crystal & symmetry & system & functional & remark & result & measured \\
\hline
ZrSnSe2Te2 & - & sheet, +4.8% uniaxial strain along a shortest lattice vector, other dimensions held & PBEsol & - & nearest-neighbor distance averaged over all atoms 2.797 Å; out-of-plane distance between the outermost atoms 3.597 Å; smallest first-neighbour distance of tin 2.812 Å; maximum first-shell bond length around tin 2.929 Å & - \\
BiSb3Se2Te4 & - & sheet & PBE & - & lattice parameter a 4.257 Å; b-axis length 7.387 Å; nearest-neighbor distance averaged over all atoms 3.000 Å; out-of-plane distance between the outermost atoms 7.165 Å & - \\
RbNi2O3 & P-1 & - & r2SCAN & - & magnetization M 0.14 μB/atom & - \\
Ge2Sb2Se2Te3 & Cm & (001) biaxial strain, ε = +4.5% & PBEsol & doubtful: the gap is so narrow that the bands may be crossed or inverted & calculated smallest direct gap 0.241 eV & - \\
TaNbAsP & Cm & -2.4% uniaxial strain along [010] & r2SCAN & - & V/N 16.5 Å3/atom & - \\
Cu2InAlO4 & P-3m1 & - & r²SCAN+rVV10 & without LO-TO splitting & highest-frequency Γ mode without LO–TO splitting 769 cm⁻¹ & - \\
ordered In0.5Al0.5P & P-4m2 & +0.5% [001] uniaxial strain & revPBE+D3(BJ) & - & V/N 22.3 Å3/atom & - \\
ordered Ga0.5Al0.5N & P3m1 & - & PBEsol+D3(BJ) & - & V/N 11.0 Å3/atom & - \\
trigonal tellurium & P3_121 & -2% [11-20] uniaxial strain & r2SCAN & doubtful: the gap is so narrow that the bands may be crossed or inverted & calculated smallest direct gap 0.078 eV & unstrained Te (hexagonal, P3121): band gap 0.32 eV (electrical conductivity) \\
Cs2SiF6 (caesium hexafluorosilicate) & Fm-3m & - & PBE+D3 & - & bulk elastic modulus 21 GPa & - \\
SrBaZr2O6 & I-42m & - & MACE-MPA-0 (machine-learned potential) & - & lowest zone-centre optic mode frequency (negative when imaginary) -61.53 cm⁻¹ & - \\
ScNbO4 & Pmn21 & -3% uniaxial strain along [001] & PBE & - & calculated energy band gap 2.42 eV & unstrained ScNbO4 (monoclinic wolframite-type, P2/c): band gap 4.8 eV (powder, UV-vis diffuse reflectance) \\
Sn5SbAs6 & Cm & - & LDA & - & D(E) averaged from about 0.4 eV below to about 0.4 eV above EF 0.392 states/eV per atom & - \\
SnWO5 & Pmc2_1 & +2% [001] uniaxial strain & r2SCAN & - & static dielectric constant 8.0 & - \\
Li4CaMgSn2 & R-3m & - & vdW-DF-cx & - & formation energy from the elements -0.45 eV per atom & - \\
NbSTe & - & sheet & PBEsol & - & D(E) averaged from about 0.2 eV below to about 0.2 eV above EF 1.147 states/eV per atom; mean in-plane stiffness (2D Young's modulus) 82.47 N/m & - \\
willemite-II Si3N4 & I-43d & - & RPBE & doubtful & harmonic average of the effective mass of holes over crystal directions 1.384 m_e & - \\
Ge3S2Se4 & - & 2D slab & HSE06 & doubtful & ionization energy 5.89 eV & - \\
Fe3Co6GeSi2 & P-3m1 & - & SCAN & - & D(E) averaged from about 0.4 eV below to about 0.4 eV above EF 0.275 states/eV per atom; spin polarization around the Fermi energy 5.62 %; maximum site-projected spin moment 3.078 Bohr magnetons & - \\
RuCo2Ni & P3m1 & - & r2SCAN & - & calculated energy band gap 0.00 eV & - \\
KHfPBr2 & P-6m2 & - & PBEsol & - & CBM effective mass 1.27 m_e & - \\
KAuS5 & Ibam & - & HSE06@PBE & - & calculated energy band gap 2.59 eV & - \\
H2CdO2 & - & 2D slab, in-plane strain: +1%, biaxial & PBEsol+SOC & - & E_vac − E_CBM 2.14 eV & - \\
ordered Hf0.5Ti0.5O2 & P-4m2 & - & PBE & doubtful: it includes the strain energy of another functional's geometry & formation energy from the elements -3.20 eV per atom & HfTiO4 (orthorhombic alpha-PbO2 type, disordered, Pbcn): formation enthalpy -2034 kJ/mol, or -3.513 eV/atom (powder, 298 K, oxide-melt solution calorimetry with tabulated oxide enthalpies) \\